At the PET-MAD-S 1.6 (machine-learned potential) level, CdHgSTe (P4/mmm) shows an elastic constant C44 of 24.99 GPa. At the BLYP level, 2H-InAs (remark: doubtful) shows an elastic constant C44 of 19.26 GPa, a Poisson's ratio (Hill average) of 0.256, a Vickers hardness (empirical estimate) of 3.361 GPa, a longitudinal speed of sound in a polycrystal of 3.705 km/s, a transverse speed of sound in a polycrystal of 2.122 km/s and an elastic Debye temperature of 221.4 K. When InAs (F-43m) is measured, the Poisson's ratio is 0.282 (isotropic average of measured elastic constants), the longitudinal speed of sound is 4.2 km/s and the transverse speed of sound is 2.35 km/s. When InAs (cubic, F-43m) is measured, the Debye temperature is 251 K. When InAs (sphalerite, F-43m) is measured, the Vickers hardness is 3.3 GPa. According to PET-MAD-S 1.6+D3(BJ) (machine-learned potential), Al2InP3 (No. 119) has an elastic constant C44 of 53.55 GPa. According to GGA-PBE, Al2NP (P3m1) has an elastic constant C44 of 49.62 GPa. According to PET-OMat-S (machine-learned potential), GaVC2 (P3m1) has an elastic constant C44 of 39.58 GPa, a Poisson's ratio (Hill average) of 0.350, a longitudinal speed of sound in a polycrystal of 6.760 km/s, a transverse speed of sound in a polycrystal of 3.245 km/s and an elastic Debye temperature of 471.6 K. According to PET-OMAD-S (machine-learned potential), HgMgS2 (No. 160) has an elastic constant C44 of 13.78 GPa. At the PET-OMAD-S (machine-learned potential) level, KRbH2 (No. 123) shows an elastic constant C44 of 8.45 GPa, a Poisson's ratio (Hill average) of 0.220, a longitudinal speed of sound in a polycrystal of 3.550 km/s, a transverse speed of sound in a polycrystal of 2.128 km/s and an elastic Debye temperature of 242.4 K. According to PET-OMAD-S (machine-learned potential), Zn6S3Te2Se (P31m) has an elastic constant C44 of 21.94 GPa, a Poisson's ratio (Hill average) of 0.304, a longitudinal speed of sound in a polycrystal of 4.412 km/s, a transverse speed of sound in a polycrystal of 2.340 km/s and an elastic Debye temperature of 275.6 K. At the PBE+SOC level, Mn (No. 225) shows an elastic constant C44 of 180.8 GPa, a Poisson's ratio (Hill average) of 0.307, a longitudinal speed of sound in a polycrystal of 7.368 km/s, a transverse speed of sound in a polycrystal of 3.891 km/s and an elastic Debye temperature of 586.1 K. Experimentally, Mn (I-43m) has a Debye temperature of 410 K (calorimetric, low-temperature limit). Experimentally, Mn (complex cubic, I-43m) has a transverse speed of sound of 3332 m/s, or 3.332 km/s (polycrystal). Experimentally, Mn (α, I-43m) has a longitudinal speed of sound of 5560 m/s (293 K). Experimentally, Mn (α, complex cubic, I-43m) has a Poisson's ratio of 0.24. At the rev-vdW-DF2 level, Zn2PdLi (No. 225) (under 5 GPa pressure) shows an elastic constant C44 of 75.23 GPa and a Poisson's ratio (Hill average) of 0.387. According to PET-OMat-S+D3(BJ) (machine-learned potential), Ga2InYN4 (No. 82) has an elastic constant C44 of 74.73 GPa, a Poisson's ratio (Hill average) of 0.339, a longitudinal speed of sound in a polycrystal of 5.917 km/s, a transverse speed of sound in a polycrystal of 2.917 km/s and an elastic Debye temperature of 405.0 K. At the PET-OMAD-S (machine-learned potential) level, CdZn7S6Te2 (P3m1) shows an elastic constant C44 of 22.02 GPa. At the PET-OMat-S (machine-learned potential) level, MgGeO3 (No. 148) (lattice parameters set to MgTiO3 values) shows an elastic constant C44 of 59.82 GPa, a Poisson's ratio (Hill average) of 0.253, a longitudinal speed of sound in a polycrystal of 7.198 km/s, a transverse speed of sound in a polycrystal of 4.138 km/s and an elastic Debye temperature of 623.8 K. Measurements on unstrained MgGeO3 (ilmenite structure, R-3) find a longitudinal speed of sound of 7.97 km/s (polycrystal) and a transverse speed of sound of 4.21 km/s (polycrystal). At the PET-MAD-S 1.6 (machine-learned potential) level, MgPbSSe (R3m) shows an elastic constant C44 of 38.34 GPa. According to GGA-PBEsol, rock-salt HfN (Fm-3m) has an elastic constant C44 of 127.0 GPa, a Poisson's ratio (Hill average) of 0.254, a longitudinal speed of sound in a polycrystal of 6.093 km/s, a transverse speed of sound in a polycrystal of 3.500 km/s and an elastic Debye temperature of 515.5 K. In the lab, it shows a C44 of 150 GPa (rock salt), a Poisson's ratio of 0.25 (cubic) and a Debye temperature of 421 K (calorimetric). At the MACE-MPA-0+D3(BJ) (machine-learned potential) level, SnSi4C5 (No. 119) shows an elastic constant C44 of 164.2 GPa. According to PET-MAD-S 1.6 (machine-learned potential), InBAsSb (No. 160) has an elastic constant C44 of 37.67 GPa, a Poisson's ratio (Hill average) of 0.239, a Vickers hardness (empirical estimate) of 6.315 GPa, a longitudinal speed of sound in a polycrystal of 4.577 km/s, a transverse speed of sound in a polycrystal of 2.681 km/s and an elastic Debye temperature of 311.2 K. At the MACE-MPA-0 (machine-learned potential) level, SnZrBa2Se6 (No. 123) shows an elastic constant C44 of 4.64 GPa. According to CHGNet 0.3.0 (machine-learned potential), Sr3FeTeO7 (I4mm) has an elastic constant C44 of 32.81 GPa, a Poisson's ratio (Hill average) of 0.299, a longitudinal speed of sound in a polycrystal of 5.245 km/s, a transverse speed of sound in a polycrystal of 2.806 km/s and an elastic Debye temperature of 381.6 K. At the LDA level, S (No. 152) (remark: doubtful: it relaxed to a cell whose proportions differ from the given one's by over 8%) shows an elastic constant C44 of 27.33 GPa and a Poisson's ratio (Hill average) of 0.272. As measured, S (amorphous, glassy) has a Poisson's ratio of 0.379 (273 K). According to GGA-PBE, L12 Au3Pd has an elastic constant C44 of 32.37 GPa, a Poisson's ratio (Hill average) of 0.431, a longitudinal speed of sound in a polycrystal of 3.240 km/s, a transverse speed of sound in a polycrystal of 1.129 km/s and an elastic Debye temperature of 148.0 K. According to SevenNet-l3i5 (machine-learned potential), hexagonal close-packed Al has an elastic constant C44 of 13.53 GPa, a Poisson's ratio (Hill average) of 0.392, a longitudinal speed of sound in a polycrystal of 5.986 km/s, a transverse speed of sound in a polycrystal of 2.521 km/s and an elastic Debye temperature of 333.4 K. Experimentally, Al (Fm-3m) has a Poisson's ratio of 0.345 (isotropic), a longitudinal speed of sound of 6.32 km/s (at 5 MHz) and a Debye temperature of 420 K (approximate value). Experimentally, Al (fcc, Fm-3m) has a transverse speed of sound of 3100 m/s (293 K). At the GGA-PBEsol level, Nb shows an elastic constant C44 of 18.26 GPa. As measured, it has a C44 of 28.7 GPa (single crystal, 300 K). According to MACE-MPA-0 (machine-learned potential), Cd3SSe2 (No. 119) has an elastic constant C44 of 20.19 GPa, a Poisson's ratio (Hill average) of 0.359, a longitudinal speed of sound in a polycrystal of 3.438 km/s, a transverse speed of sound in a polycrystal of 1.610 km/s and an elastic Debye temperature of 175.9 K. At the PET-MAD-S 1.6 (machine-learned potential) level, BaNa4S2Br2 (No. 123) (remark: doubtful: the cell is unstable against strain in DFT) shows an elastic constant C44 of 6.10 GPa, a Poisson's ratio (Hill average) of 0.336, a longitudinal speed of sound in a polycrystal of 3.444 km/s, a transverse speed of sound in a polycrystal of 1.712 km/s and an elastic Debye temperature of 181.1 K. According to PET-OMAD-S (machine-learned potential), Sn2AgAuLi2 (No. 187) has an elastic constant C44 of 8.71 GPa. According to GGA-PBE, W has an elastic constant C44 of 144.5 GPa. Measurements on it find a C44 of 160 GPa (bcc). At the PET-OMat-S (machine-learned potential) level, Ba2ZrTe4 (I4/mmm) shows an elastic constant C44 of 9.07 GPa, a Poisson's ratio (Hill average) of 0.341, a longitudinal speed of sound in a polycrystal of 3.159 km/s, a transverse speed of sound in a polycrystal of 1.551 km/s and an elastic Debye temperature of 152.3 K. According to PET-OMAD-S (machine-learned potential), Mg3Na2P2S (P4/mmm) has an elastic constant C44 of 27.28 GPa, a Poisson's ratio (Hill average) of 0.263, a longitudinal speed of sound in a polycrystal of 6.256 km/s, a transverse speed of sound in a polycrystal of 3.549 km/s and an elastic Debye temperature of 441.6 K. At the Stillinger-Weber (force field) level, Zn6S5Te (No. 156) shows an elastic constant C44 of 24.50 GPa, a Poisson's ratio (Hill average) of 0.354, a longitudinal speed of sound in a polycrystal of 5.846 km/s, a transverse speed of sound in a polycrystal of 2.779 km/s and an elastic Debye temperature of 334.8 K. According to MACE-MPA-0 (machine-learned potential), PbCrSTe (No. 160) (remark: not the ground state; doubtful: it relaxed to a cell whose proportions differ from the given one's by over 8%) has an elastic constant C44 of 3.41 GPa and a Poisson's ratio (Hill average) of 0.403. According to PET-OMat-S (machine-learned potential), PdPtCs4C4 (No. 164) has an elastic constant C44 of 4.53 GPa.